{"compound": "ZnCdMgSe3 (11-20)", "space_group": "P3m1", "system": "thickness t = 4.2 Å", "method": "HISS", "calculated band-gap energy [eV]": 3.71}
{"compound": "AlGa2InO6 (010)", "space_group": "C2/c", "system": "thickness t = 9.0 Å", "method": "r2SCAN meta-GGA", "calculated band-gap energy [eV]": 1.76}
{"compound": "MoScC2", "space_group": "P63/mmc", "method": "r2SCAN meta-GGA", "calculated band-gap energy [eV]": 0.00}
{"compound": "Sn2AuRh (11-20)", "space_group": "P-3m1", "system": "thickness t = 10.4 Å", "method": "HSE06 hybrid DFT", "calculated band-gap energy [eV]": 0.00}
{"compound": "BiGaPt2Zr2", "space_group": "I-42d", "method": "HSE06 hybrid DFT", "calculated band-gap energy [eV]": 1.26}
{"compound": "Rh2Mg2Si", "space_group": "P4/mbm", "method": "PBEsol+DMFT", "calculated band-gap energy [eV]": 0.00}
{"compound": "La4YGa5", "space_group": "P4/mmm", "system": "(101) surface, 7.2 Å film", "method": "r2SCAN meta-GGA", "calculated band-gap energy [eV]": 0.00}
{"compound": "CaLaZnIn", "space_group": "F-43m", "system": "(110) surface, 10.7 Å film", "method": "HISS", "calculated band-gap energy [eV]": 0.00}
{"compound": "PdNi3Pt4Mg", "space_group": "Fmm2", "method": "HSE06 hybrid DFT", "calculated band-gap energy [eV]": 0.00}
{"compound": "AlGaBi2V4O16", "space_group": "P1", "method": "PBE0", "calculated band-gap energy [eV]": 3.84}
{"compound": "L21 AlNi2Ta (110)", "system": "thickness t = 10.5 Å", "method": "HSE06 hybrid DFT", "calculated band-gap energy [eV]": 0.00, "lab value": "bulk AlNi2Ta (Heusler, Fm-3m): band gap = 0 eV (a metal, no gap)"}
{"compound": "PbFrCO3F", "space_group": "P-6m2", "method": "DFT (PBEsol)", "calculated band-gap energy [eV]": 3.28}
{"compound": "In2PdLa3Mg3", "system": "(10-10) surface slab, approximately 13 Å thick, indexed in the ordered unit cell, with Ga on the outermost In sites", "method": "r2SCAN meta-GGA", "calculated band-gap energy [eV]": 0.00}
{"compound": "LaCuSTe", "space_group": "P21/c", "method": "DFT (PBEsol)", "calculated band-gap energy [eV]": 0.34}
{"compound": "Sn2MnY6", "system": "(10-10) surface slab, roughly 14 angstroms thick, using the ordered phase's crystallographic axes", "method": "HSE12", "calculated band-gap energy [eV]": 0.00}
{"compound": "SnAgTlFCl5", "space_group": "Imm2", "method": "HSE06 hybrid DFT", "calculated band-gap energy [eV]": 2.98}
{"compound": "Al2BP2As (100)", "space_group": "I-4m2", "system": "thickness t = 9.1 Å", "method": "HSEsol", "calculated band-gap energy [eV]": 0.53}
{"compound": "titanium(IV) sulfide (TiS2)", "space_group": "C2/m", "system": "2D sheet, 1 ML", "method": "HSE06+D3(BJ)", "calculated band-gap energy [eV]": 0.78, "lab value": "TiS2 (P-3m1): band gap = 1.0 eV (film, 1 layer, ARPES)"}
{"compound": "perovskite strontium hafnium sulfide (100)", "space_group": "Pnma", "system": "thickness t = 10.6 Å", "method": "HISS+SOC", "calculated band-gap energy [eV]": 2.93}
{"compound": "GaCu2Ca2", "system": "(100) surface slab, roughly 8 Å in thickness, outermost Ca sites occupied by Mg", "method": "HISS", "calculated band-gap energy [eV]": 0.00}
{"compound": "ordered KI0.5Br1.5", "space_group": "C2/m", "method": "DD-r2SCANH", "calculated band-gap energy [eV]": 4.54}
{"compound": "Al5Ni2Nb (100)", "space_group": "I4/mmm", "system": "thickness t = 7.9 Å", "method": "HISS", "calculated band-gap energy [eV]": 0.00}
{"compound": "Zn2Pd3O8 (110)", "space_group": "C2/m", "system": "thickness t = 10.0 Å", "method": "r2SCAN+rVV10", "calculated band-gap energy [eV]": 0.27}
{"compound": "ZnCuOS (11-20)", "space_group": "P3m1", "system": "thickness t = 5.0 Å", "method": "DFT (PBEsol)", "calculated band-gap energy [eV]": 0.00}
{"compound": "Cu3Ni2Ru2", "space_group": "R3m", "method": "HISS", "calculated band-gap energy [eV]": 0.00}
{"compound": "CaAg2Zn2", "space_group": "I4/mmm", "system": "(100) surface, 4.2 Å film", "method": "DFT-LDA", "calculated band-gap energy [eV]": 0.00}
{"compound": "Au2Cs3I", "space_group": "C2/c", "method": "mTASK", "calculated band-gap energy [eV]": 5.45}
{"compound": "Mn3C2", "space_group": "R-3c", "method": "r2SCAN meta-GGA", "calculated band-gap energy [eV]": 0.00}
{"compound": "Ti4GeC2Bi (11-20)", "space_group": "P-6m2", "system": "thickness t = 6.3 Å", "method": "HSE06 hybrid DFT", "calculated band-gap energy [eV]": 0.00}
{"compound": "AuScBa", "space_group": "P4/nmm", "method": "rev-vdW-DF2", "calculated band-gap energy [eV]": 0.00}
{"compound": "IrCs3F6", "space_group": "C2/m", "method": "HSE06 hybrid DFT", "calculated band-gap energy [eV]": 4.50}
{"compound": "Cu3Au2", "space_group": "Immm", "method": "HSE06 hybrid DFT", "calculated band-gap energy [eV]": 0.00}